{"compound": "MoSeTe", "space_group": "P6̄m2, hexagonal", "system": "+3.6% biaxial strain in the (0001) plane", "method": "LDA", "frequency of the lowest Γ-point optical mode (negative values denote imaginary frequencies) [cm^-1]": 31.62}
{"compound": "indium aluminum gallium nitride (In₃AlGa₂N₆)", "space_group": "P31m, trigonal", "method": "HSE06@PBE", "calculated min. direct gap [eV]": 1.468}
{"compound": "tantalum nitride (TaN)", "space_group": "P6₃mc, hexagonal", "experiment": "TaN (P6/mmm): volume = 11.28 Å³/atom (diffraction)", "method": "optB88-vdW", "V/N [Å3/atom]": 13}
{"compound": "lead magnesium zirconium oxide (PbMgZr₂O₆)", "space_group": "P4/mmm, tetragonal", "method": "MACE-MPA-0 (machine-learned potential)", "frequency of the lowest Γ-point optical mode (negative values denote imaginary frequencies) [cm^-1]": -213.3}
{"compound": "GePbSn₂", "space_group": "Pmm2, orthorhombic", "system": "+2.4% shear strain between [010] and [001]", "method": "GGA-PBE", "calculated E_g [eV]": 0.0}
{"compound": "lead ruthenium hafnium oxide (Pb₂RuHfO₆)", "space_group": "I4/m, tetragonal", "method": "GGA-PBE", "remark": "doubtful: it includes the strain energy of another functional's geometry", "formation energy per atom [eV atom⁻¹]": -1.7}
{"compound": "GeS", "system": "sheet, +0.5% biaxial strain in its plane", "method": "HSE06@PBE", "calculated E_g [eV]": 2.0}
{"compound": "As₂Ga₂InSb", "space_group": "P3m1, trigonal", "system": "+1.5% biaxial strain in the (0001) plane", "method": "GGA-PBEsol", "unit-cell edge length a [angstrom]": 4.281, "cell length c [angstrom]": 10.26, "ρ_calc [g cm⁻³]": 5.363, "mean nearest-neighbour distance [angstrom]": 2.555, "shortest center-to-vertex distance in the As coordination polyhedron [angstrom]": 2.461, "longest As–X distance (X = first-shell neighbor) [angstrom]": 2.638}
{"compound": "Cd₄S₅SeZn₂", "space_group": "P3m1, trigonal", "method": "GGA-PBEsol", "ρ_calc [g cm⁻³]": 4.863, "mean nearest-neighbour distance [angstrom]": 2.438, "unit-cell edge length a [angstrom]": 4.021, "cell length c [angstrom]": 19.98, "average Zn-site bond length (4 nearest neighbors) [angstrom]": 2.389}
{"compound": "potassium zinc telluride (K₆ZnTe₄)", "space_group": "P6₃mc, hexagonal", "method": "r²SCAN", "hole conductivity effective mass (directional harmonic mean) [m_0]": 0.857}
{"compound": "bismuth cobalt sulfide (BiCoS₃)", "space_group": "P4mm, tetragonal", "system": "-2% uniaxial strain along [001]", "method": "PET-OMat-S (machine-learned potential)", "remark": "doubtful: it relaxed to a cell whose proportions differ from the given one's by over 8%", "V/N [Å3/atom]": 20}
{"compound": "titanium vanadium oxide (Ti₃VO₈)", "space_group": "C2/m, monoclinic", "method": "GGA-PBE", "net magnetic moment μ [μB per atom]": 0.1}